{"formula": "CaIr4Si3", "sg": "P4/mmm", "xc": "r2SCAN meta-GGA", "λ⟨ω²⟩ (r2SCAN) [meV²]": 189, "ω_log (r2SCAN) [meV]": 16.8}
{"formula": "orthorhombic lithium bismuthate", "sg": "Pccn", "xc": "r²SCAN, on the structure from r²SCANh, of the electrons alone, at long wavelengths", "n (r²SCAN)": 2.324, "birefringence calculated with r²SCAN": 0.071}
{"formula": "Ti3Ta2B6", "sg": "Cmmm", "xc": "r2SCAN meta-GGA", "formation energy [eV per atom]": -0.96}
{"formula": "cubic ordered Cd₀.₂₅Zn₀.₇₅Se", "sg": "P4̄3m", "xc": "HSEsol, of the electrons alone, at long wavelengths", "refractive index anisotropy (Δn)": 0.000, "refractive index (RI)": 2.490}
{"formula": "monoclinic In₅Sn₂Bi₅", "sg": "C2/m", "xc": "r²SCAN+rVV10", "mass density [g cm⁻³]": 8.91, "energy relative to the most stable decomposition products [meV per atom]": 120, "cohesive energy per atom [eV per atom]": 2.65, "total DOS at the Fermi energy [per eV per atom]": 0.52}
{"formula": "orthorhombic Cs₂Pt₃Se₄", "sg": "Fmmm", "xc": "r2SCAN meta-GGA", "bulk modulus [GPa]": 22}
{"formula": "rhombohedral ordered Cd₀.₅Zn₀.₅Te", "sg": "R3m", "xc": "HSE06 hybrid DFT", "computed minimum direct energy gap [eV]": 1.66}
{"formula": "monoclinic magnesium metaphosphate", "sg": "C2/c", "xc": "r2SCAN meta-GGA", "r2SCAN-BTE phonon thermal conductivity at room temperature, maximised over all directions [W/m·K]": 12.38}
{"formula": "tetragonal Dy₄Bi₃Te", "sg": "I4/mmm", "xc": "r²SCAN+rVV10", "remark": "4f levels left out", "computed energy gap [eV]": 0.00}
{"formula": "magnesium oxide", "xc": "r2SCAN meta-GGA", "inverse absorption coefficient α⁻¹ at 30.4 nm from time-dependent density functional theory [nm]": 23.1, "inverse absorption coefficient α⁻¹ at 58.4 nm from time-dependent density functional theory [nm]": 7.0, "TDDFT reflectance at 30.4 nm [%]": 0.59, "TDDFT reflectance at 58.4 nm [%]": 21.6}
{"formula": "full-Heusler Ni₂MnAl", "xc": "r2SCAN meta-GGA", "formation energy [eV per atom]": -0.50, "measured": "Ni2MnAl (alloy, Pm-3m): formation enthalpy -128 kJ/mol, or -0.3317 eV/atom (high-temperature direct reaction calorimetry)"}
{"formula": "BaAg2GeS4", "sg": "I-42m", "xc": "r2SCAN meta-GGA", "computed energy gap [eV]": 1.05, "measured": "band gap 2.02 eV (tetragonal)"}
{"formula": "cubic Cs₂KCrCl₆", "sg": "Fm3̄m", "xc": "HSE06 hybrid DFT", "formation energy [eV per atom]": -1.90}
{"formula": "triclinic Sr₅Ti₅O₁₃", "sg": "P1̄", "xc": "r2SCAN meta-GGA", "shear modulus [GPa]": 78, "Young's modulus (Y) [GPa]": 198}
{"formula": "(1 1 1) orthorhombic-I zirconia surface", "sg": "Pbca", "xc": "r²SCAN+rVV10", "surface energy [J m-2]": 1.74, "measured": "ZrO2 (phase not stated): mean surface energy 0.6 J/m²"}
{"formula": "cubic Nb₃Pd", "sg": "Pm3̄n", "xc": "r2SCAN meta-GGA", "bulk modulus [GPa]": 195}